Simulation summary

Calculations on the (11-20) surface of hexagonal perovskite cesium trichlorovanadate(II) (film thickness 10.8 Å) with HSE (remark: not the ground state) yield a magnetic moment of 0.6 μB per atom. Calculations on the (10-11) surface of MnFe6Ge6 (P6/mmm, #191) (film thickness 7.5 Å) with GGA-PBEsol yield a workfunction of 4.7 eV. Calculations on the V_Pb^× defect in a sheet of PbZnTe2 (simulation box of 36 atoms) with PBEsol+D3 yield a calculated maximum bandgap in the neighbourhood of the Fermi energy of 0.916 eV and a calculated HOMO-LUMO energy gap ΔEHL of 0.000 eV. With WC, we obtain for the (100) surface of Zr2Rh2Ag (P4/mbm, #127) (film thickness 7.5 Å) a calculated band-gap energy of 0.0 eV. Calculations on Pd3AuSn (C2/c, #15) with r2SCAN+SOC (remark: doubtful: it includes the strain energy of another functional's geometry) yield a ΔHf of -0.4 eV atom⁻¹. With r²SCAN, we obtain for a slab cut parallel to the (001) plane of Hf4VC5 (~11 Å thick ({100} of the parent cubic lattice), outermost C replaced by B) a workfunction of 4.9 eV. Calculations on Al substituting for B in tetragonal Fe2B (I4/mcm) (1 in 8) with GGA-PBEsol (remark: doubtful) yield a total magnetization of the cell of 27.2 μB. Calculations on the (110) surface of TiVO4 (C2221, #20) (film thickness 4.6 Å) with r2SCAN+D3(BJ) (remark: doubtful: it includes the strain energy of another functional's geometry) yield a surface formation energy of 0.8 J m⁻². Calculations on the As_Se defect (site 4 of 8) in Cd4HgZn3Se8 (P3m1, #156) (1 out of 24) with r²SCAN yield a lattice parameter a of 4.190 Å, a cell parameter along the c axis of 27.93 Å, a mean dopant-site bond length (CN = 4) of 2.530 Å and a change in cell volume per atom of -0.149 %. Calculations on CuNbO3 (P-1) with GGA-PBEsol yield an electron band mass of 1.31 m_e. Calculations on the (100) surface of Ni2SeTe2 (P-1) (10.9 Å film) with HSE (remark: doubtful: it includes the strain energy of another functional's geometry) yield a surface formation energy of 0.2 J m⁻². Calculations on the (010) surface of Ag2AsSe3 (Imm2, #44) (film thickness 18.0 Å) with HSE yield a calculated band-gap energy of 0.0 eV. With HSE, we obtain for the (010) surface of NbSi2C3 (Imm2) (9.7 Å film) a calculated band-gap energy of 0.0 eV. With r²SCAN, we obtain for Pb3Zr2TiO9 (P3m1, #156) a lattice parameter a of 5.788 Å and a cell parameter along the c axis of 7.202 Å. With GGA-PBEsol, we obtain for the (100) surface of Ir3RhAl4 (I4/mmm, #139) (film thickness 10.6 Å) (remark: doubtful) a density of states within about 0.2 eV of the Fermi energy of 0.328 states/eV per atom. Calculations on the (11-20) surface of TaW2MoP4 (P-6m2, #187) (film thickness 6.5 Å) with optB88-vdW (remark: doubtful: it includes the strain energy of another functional's geometry) yield a surface formation energy of 2.6 J m⁻². With PET-OMAD-S (machine-learned potential), we obtain for cubic cesium lead tribromide a volume of 41 A^3/atom. Measurements on it find a volume of 40.45 Å³/atom (diffraction). With r²SCAN, we obtain for the In_Ge defect in CaRh2GeP (I4mm, #107) (11.1% In doping) a density of states within about 0.4 eV of the Fermi energy of 0.450 states/eV per atom. Calculations on Co2Pd2PtMn4 (C2/m, #12) with TM yield a magnetic moment of 1.9 μB per atom. With GGA-PBEsol, we obtain for the (001) surface of RbZnI3 (C2/m, #12) (film thickness 5.8 Å) an IP of 5.9 eV. With HSE06+D3(BJ), we obtain for a two-dimensional crystal of PoBiBr (P3m1, #156) (2 monolayers) (remark: doubtful) an IP of 4.5 eV. Calculations on H4NI (P4/nmm) with HISS yield a calculated minimum vertical band gap of 5.238 eV and a hole conductivity effective mass (directional harmonic mean) of 1.440 m_e. Calculations on the (110) surface of Zr4VN4 (I4/m, #87) (film thickness 9.8 Å) with rev-vdW-DF2 yield a density of states within about 0.2 eV of the Fermi energy of 0.464 states/eV per atom. With GGA-PBEsol, we obtain for a slab cut parallel to the (001) plane of ScTi3 (~9 Å slab cut parallel to {0001} of the hexagonal parent structure, with Sn occupying the outermost Sc sites) a magnetic moment of 0.0 μB per atom.